Calculated properties

SCAN predicts that the (001) surface of In (space group Im-3m) (11.5 Å film) has a near-Fermi-level density of states (DOS, window half-width ≈ 0.2 eV) of 0.511 states/eV per atom.

In the lab, GeTe (Fm-3m) shows a volume of 26.81 Å³/atom (diffraction). PET-OMAD-S (machine-learned potential) gives rhombohedral germanium telluride a cell volume per atom of 26 Å3/atom.

LDA predicts that the (11-20) surface of ScTaC2 (space group R-3m) (6.3 Å film) has a workfunction of 3.8 eV.

PBE predicts that an In4GaAs2Sb3(11-20) slab (space group R3m) (4.5 Å film) has an E_vac − E_CBM of 3.7 eV.

LDA predicts that a neutral vacancy on the S sublattice (VS) (next to 3 Sn) in TiSn3S8 (space group R-3m) (24-atom cell, from the pure elements) (remark: doubtful: it includes the strain energy of another functional's geometry) has an E_f of 1.2 eV.

r²SCAN predicts that a GeSiO4(001) slab (space group C2) (12.7 Å film) has an E_vac − E_CBM of 4.7 eV.

GFN1-xTB (tight binding) predicts that WHfMo2Se8 (space group Pmm2) (remark: doubtful: it relaxed to a cell whose proportions differ from the given one's by over 8%) has a near-Fermi-level density of states (DOS, window half-width ≈ 0.4 eV) of 0.342 states/eV per atom, a Hill shear modulus of 18.23 GPa, a Young's modulus (Voigt–Reuss–Hill average) of 48.05 GPa and a Γ-point frequency of the computational cell's topmost phonon branch of 278.6 cm-1.

PBE predicts that a Si dopant on a Ga site (SiGa) in InGaN2 (space group P-4m2) (under -2% of biaxial strain in the (001) plane, 1 in 8) (remark: doubtful) has a substitution energy E_sub of -1.0 eV.

PBE gives NaLi3Nb4O12 (space group R3) a calculated energy band gap of 3.9 eV.

PBE+D3(BJ) predicts that MoReS4 (space group Pm) has a near-Fermi-level density of states (DOS, window half-width ≈ 0.2 eV) of 0.468 states/eV per atom.

LDA gives a neutral vacancy on the Ga sublattice (VGa) (site 1 of 2) in Ga2In3As5 (space group Cm) (40-atom cell) a calculated energy of the lowest unoccupied state relative to the highest occupied state of 0.000 eV.

r²SCAN predicts that the (110) surface of Heusler VMn2Al (space group Fm-3m) (6.1 Å film) (remark: doubtful) has a net magnetic moment μ of 1.0 Bohr magnetons per atom.

revPBE predicts that the (100) surface of MoSi2-type Ti2Pd (space group I4/mmm) (7.7 Å film) has a near-Fermi-level density of states (DOS, window half-width ≈ 0.2 eV) of 1.256 states/eV per atom.

PBEsol gives the (11-20) surface of ferroelectric LiNbO3 (space group R3c) (7.7 Å film) a surface energy per unit area of 1.2 J/m2.

PBEsol gives a Si dopant on a Ga site (SiGa) in In3GaAs4 (space group R3m) (1 in 4) (remark: doubtful) a substitution energy E_sub of 1.1 eV.

PBEsol predicts that the (110) face of niobium arsenide (NbAs) (space group I4_1md) (8.5 Å film) has an average nearest-neighbor distance of 2.552 Å, a z_max − z_min of the slab's atomic positions of 7.550 Å and a shortest nearest-neighbor distance of 2.466 Å.

PBEsol predicts that a neutral O interstitial defect (O_{i}) in ZrTaC2 (space group P4/mmm) (32-atom cell) has a near-Fermi-level density of states (DOS, window half-width ≈ 0.4 eV) of 0.257 states/eV per atom.

Experimentally, Sb2O4 (phase not stated) has a formation enthalpy of -213 kcal/mol (298 K). MACE-MPA-0 (machine-learned potential) predicts that β-antimony tetroxide (space group C2/c) has a formation energy from the elements of -1.6 eV atom⁻¹.

PBE gives SrCaPt6O8 (space group Pm-3) a D_calc of 11.61 g/cm3, an average nearest-neighbor distance of 2.140 Å, a unit cell dimension a of 5.886 Å, an average distance between Ca and its 8 nearest neighbours of 2.486 Å and an average distance between Sr and its 8 nearest neighbours of 2.612 Å.

PBEsol gives a F dopant on an O site (FO) (3-fold site) in titanium dioxide (TiO2) (space group Pnma) (6.25% F) (remark: doubtful) a M_tot per cell of 0.163 μ_B and a largest local magnetic moment (spin contribution) of 0.022 μ_B.

PBEsol predicts that the neutral Th self-interstitial (Th_{i}) in ThCr2Si2 (space group I4/mmm) (25-atom cell) has a near-Fermi-level density of states (DOS, window half-width ≈ 0.4 eV) of 0.893 states/eV per atom, a M_tot per cell of 0.000 μ_B and a largest local magnetic moment (spin contribution) of 0.000 μ_B.

PBE+D3(BJ) gives a sheet of HfVSe4 (space group P2/m) (1 layer) a formation energy from the elements of -0.8 eV atom⁻¹.

PBEsol predicts that a 2D sheet of Ge4TeS3 has an E_vac − E_CBM of 3.4 eV.

MACE-MPA-0 (machine-learned potential) gives WMo2SnTe8 (space group Pm) (remark: doubtful: it includes the strain energy of another functional's geometry) a formation energy from the elements of -0.1 eV atom⁻¹.